HSE06+D3(BJ) run on orthorhombic black P finished: theoretical widest gap near the Fermi level = 0.412 eV, theoretical gap between filled and empty levels = 0.412 eV; vs experiment: band gap 0.28 eV (black phosphorus (orthorhombic, layered), 12 K, FTIR reflectivity)
LDA run on Ga2SeS (R3m), sheet, 2 layers (remark: doubtful) finished: electron affinity = 3.93 eV
r2SCAN+SOC run on tetragonal TaPd2Cu(1 1 0) slab (P4/mmm, tetragonal), 10.0 Å thin film finished: work function = 4.48 eV
EAM (force field) run on tetragonal MgZrAg(1 0 1) slab (P4/nmm, tetragonal), 12.6 Å thin film finished: surface energy = 1.09 J/m²
LDA run on orthorhombic La3PAs2(0 0 1) slab (Immm, orthorhombic), 6.4 Å thin film (remark: doubtful: it includes the strain energy of another functional's geometry) finished: surface energy = 1.34 J/m²
PBEsol run on Zr5VRu4 (P4/mmm), (110) surface, 9.1 Å film (remark: doubtful) finished: density of states within about 0.2 eV of the Fermi level = 0.813 states/eV per atom, spin polarisation near the Fermi level = -0.10 %, largest spin moment on one atom = 1.528 μB
PBE0 run on Cd4S3Se (Cm) finished: median energy of the optical transitions = 7.287 eV
SevenNet-l3i5 (machine-learned potential) run on monoclinic FeSbSe(0 1 0) slab (P2_1/c, monoclinic), 9.0 Å thin film finished: surface energy = 0.66 J/m²